Simulation summary

We ran r²SCAN on Be2TiN2 [P6_3/mmc, #194] and found that its V/N is 7.6 Å³/atom. When Na2CdSiS4 [I-42m, #121] is calculated with HSE06, the V/N is 24.3 Å³/atom. When KHf3V8O24 [P1, #1] is calculated with HSE06, the V/N is 14.2 Å³/atom. When BSF [P3c1, #158] is calculated with optB86b-vdW, the V/N is 14.3 Å³/atom. When LiAuO2 [P4_2/mmc, #131] is calculated with r²SCAN, the V/N is 11.7 Å³/atom. We ran r²SCAN on tetragonal SrTiO3 [I4/mcm] and found that its V/N is 11.9 Å³/atom. Experimentally, SrTiO3 (I4/mcm) has a volume of 11.84 Å³/atom (diffraction). When Li3SrAlO4 [P-1, #2] is calculated with r²SCAN, the V/N is 10.8 Å³/atom. We ran r²SCAN+rVV10 on NbSeS [Pnma, #62] and found that its V/N is 21.1 Å³/atom.